First-principles data

| compound | space group | method | remark | result | measured |
|---|---|---|---|---|---|
| film of P6₃/mcm Y₅Si₃(101̄0) on I4/mmm Ba₂HfS₄(110) | - | r2SCAN+rVV10 | this method failed a lab check: work of separation | work of separation (WoS) 1.46 J m⁻² | - |
| Fm3̄m CaS(100) with a R3̄m NaTmS₂(0001) overlayer, coincidence cell 2 | - | r2SCAN+rVV10 with HSE06 band edges | 4f levels left out | valence band offset of NaTmS₂ with respect to CaS 0.897 eV; conduction band offset of NaTmS₂ with respect to CaS 0.669 eV | - |
| zinc-blende cadmium selenide | - | an estimate of the branch point (r2SCAN+rVV10) | - | E_CNL − EV 1.25 eV | - |
| film of R3̄m KSmS₂(101̄4) on P4̄m2 Si₃Ge(210) [diamond structure (310)] | - | r2SCAN+rVV10 | - | work of separation (WoS) 0.712 J m⁻²; shortest film–substrate distance 2.24 Å; dipole potential step across the interface -1.14 eV | - |
| Cmcm YBO3(100) on I-42d CuGaS2(110) | - | r2SCAN+rVV10 with HSE06 band edges | - | valence band offset of YBO₃ with respect to CuGaS₂ -3.15 eV; conduction band offset of YBO₃ with respect to CuGaS₂ 1.79 eV | - |
| SnS2 on In2Se3-tet | - | r2SCAN+rVV10 with HSE06 band edges | this method failed a lab check: barrier for holes | valence band offset of In₂Se₃-tet with respect to SnS₂ 1.86 eV | - |
| β-Al0.75In0.25GaO3/β-Ga2O3 on β-Al0.75In0.25GaO3(001) | - | a dielectric-dependent hybrid + spin-orbit coupling | - | conduction band offset of β-Ga₂O₃ with respect to β-Al₀.₇₅In₀.₂₅GaO₃ -0.428 eV; theoretical energy gap of β-Al₀.₇₅In₀.₂₅GaO₃ 5.50 eV; theoretical energy gap of β-Ga₂O₃ 5.04 eV | - |
| film of R3̄c LaAlO₃(101̄4) on Pnma YScO₃(100) | - | r2SCAN+rVV10 | - | work of separation (WoS) 3.31 J m⁻²; shortest film–substrate distance 1.91 Å; dipole potential step across the interface 0.158 eV | - |
| Sn(100)–ZrO₂(111) (baddeleyite type) interface | - | r2SCAN+rVV10 with HSE06 band edges | - | Schottky barrier height for electrons 1.23 eV | - |
| film of Fm3̄m PbSe(110) on P2₁2₁2₁ KAs(001) | - | r2SCAN+rVV10 | - | work of separation (WoS) 0.644 J m⁻²; shortest film–substrate distance 3.03 Å; dipole potential step across the interface 2.08 eV | - |
| Ba2Zn3As2O2 | I4/mmm | HSE06 with spin-orbit coupling where it matters, at 300 K | - | density of states effective mass of holes calculated with the HSE06 hybrid functional 0.53 m_e | - |
| film of P4/nmm ZrSiSe(001) on Ibam V₆Si₅(010) | - | r2SCAN+rVV10 | - | work of separation (WoS) 1.06 J m⁻²; shortest film–substrate distance 2.46 Å; work function of ZrSiSe minus that of V₆Si₅ 0.654 eV | - |
| Fm-3m Rb2O(110) on F-43m GaAs(110), fit 3 | - | r2SCAN+rVV10 | - | work of separation (WoS) 0.924 J m⁻²; shortest film–substrate distance 1.79 Å; dipole potential step across the interface -2.00 eV | - |
| film of Cmmm Nb₅B₆(010) on Fm3̄m Cu(100) | - | r2SCAN+rVV10 | - | work of separation (WoS) 3.66 J m⁻²; shortest film–substrate distance 2.42 Å; work function of Nb₅B₆ minus that of Cu -0.533 eV | - |
| film of I4/m Ti₅Se₄(110) on Fm3̄m Cu(100), coincidence cell 4 | - | r2SCAN+rVV10 | - | work of separation (WoS) 1.59 J m⁻²; shortest film–substrate distance 2.40 Å; work function of Ti₅Se₄ minus that of Cu -1.07 eV | - |
| Rh(111)–Al₂O₃(0001) (corundum type) interface | - | r2SCAN+rVV10 | - | interface spacing 2.17 Å | - |
| P6₃/mmc WB₂(0001)/Pna2₁ MgSiN₂(120) contact, coincidence cell 2 | - | r2SCAN+rVV10 with HSE06 band edges | this method failed a lab check: a barrier's change between two metals on one substrate | Schottky barrier height for electrons 2.79 eV; Schottky barrier height for holes 2.80 eV | - |
| AuCu3-type ScGa₃ | - | r2SCAN meta-GGA | - | V/N 16.9 A^3/atom | volume = 17.17 Å³/atom (diffraction) |
| MoSi₂N₄ monolayer supported on Os(101̄0) | - | r2SCAN+rVV10 | - | unrelaxed work of separation W_sep 0.526 J m⁻²; interface distance d 2.98 Å; contact work function 5.17 eV; vacuum level shift on adding the 2D layer -1.15 eV | - |
| GeSi7 | R3m | r2SCAN meta-GGA | - | calculated density 2.73 g/cm^3; formation energy ΔEcp relative to the most competing phases 5 meV per atom; cohesive energy 4.56 eV per atom | - |
| monoclinic Sr₅Ga₆O₁₄ | P2₁/c | HSE06 hybrid DFT | - | n-type Fermi surface complexity factor Nv*K* from HSE06 1; HSE06 electron effective mass along the lightest direction 0.37 m_e; me* (HSE06, heaviest direction) 0.40 m_e; minimum vertical separation between the two lowest conduction bands near the CBM (HSE06) 1.43 eV; assured electron Fermi-surface complexity factor Nv*K* at the HSE06 level 1; assured electron DOS mass mde calculated with the HSE06 hybrid functional 0.37 m_e | - |
| P3₁12 V₆C₅(0001)/Fm3̄m CsH(110) contact, coincidence cell 2 | - | r2SCAN+rVV10 with HSE06 band edges | this method failed a lab check: a barrier's change between two metals on one substrate | Schottky barrier height for electrons 0.713 eV; Schottky barrier height for holes 2.51 eV | - |
| Zr on top of CdS(101̄0) | - | r2SCAN meta-GGA | - | interfacial energy σ -1.79 J m⁻² | - |
| Pbcn W2C(010) on Pbcn Mo2C(010), fit 3 | - | r2SCAN+rVV10 | - | work of separation (WoS) 7.58 J m⁻²; shortest film–substrate distance 2.10 Å; work function of W₂C minus that of Mo₂C 0.318 eV | - |
| tetragonal NiTaO₄ | I4₁md | r2SCAN meta-GGA | - | highest magnetic moment on any atom 0.97 μB; magnetization 0.18 T; energy of the lowest non-ferromagnetic order relative to the ferromagnetic state 28 meV per magnetic atom | - |
| film of P3̄m1 Sb₂Te(0001) on Fm3̄m Cu(111) | - | r2SCAN+rVV10 | - | work of separation (WoS) 1.41 J m⁻²; shortest film–substrate distance 2.67 Å; work function of Sb₂Te minus that of Cu -0.445 eV | - |
| interface of BiScO₃ with LaScO₃, pseudomorphic on LaScO₃(001) | - | a dielectric-dependent hybrid + spin-orbit coupling | - | valence band offset of BiScO₃ with respect to LaScO₃ 0.878 eV; theoretical energy gap of BiScO₃ 3.47 eV; theoretical energy gap of LaScO₃ 6.17 eV | - |
| film of I4/mcm CuAl₂(101) on Fd3̄m MgAl₂O₄(110) | - | r2SCAN+rVV10 | - | shortest film–substrate distance 1.78 Å; dipole potential step across the interface 0.706 eV | - |
| film of Ibam SiS₂(110) on Cmcm Sr₂Ta₂O₇(010), coincidence cell 2 | - | r2SCAN+rVV10 | - | work of separation (WoS) 0.278 J m⁻²; shortest film–substrate distance 2.80 Å; dipole potential step across the interface -0.278 eV | - |
| I4̄2d ZnGeP₂(100) with a Pnma CaSnO₃(010) overlayer | - | r2SCAN+rVV10 with HSE06 band edges | - | valence band offset of CaSnO₃ with respect to ZnGeP₂ -2.42 eV; conduction band offset of CaSnO₃ with respect to ZnGeP₂ -0.0791 eV | - |
| Fm-3m Th(100) on Pmc21 InGaN2(100) [wurtzite (11-20)] | - | r2SCAN+rVV10 | - | shortest film–substrate distance 2.19 Å; dipole potential step across the interface -0.332 eV | - |
| interface of AlₓGa₁₋ₓSb (x = 0.9375) with GaSb, pseudomorphic on InAs(001) | - | HSE06 + spin-orbit coupling | - | conduction band offset of GaSb with respect to Al₀.₉₃₇₅Ga₀.₀₆₂₅Sb -0.361 eV; valence band offset of Al₀.₉₃₇₅Ga₀.₀₆₂₅Sb with respect to GaSb -0.415 eV; theoretical energy gap of Al₀.₉₃₇₅Ga₀.₀₆₂₅Sb 1.39 eV; theoretical energy gap of GaSb 0.610 eV | - |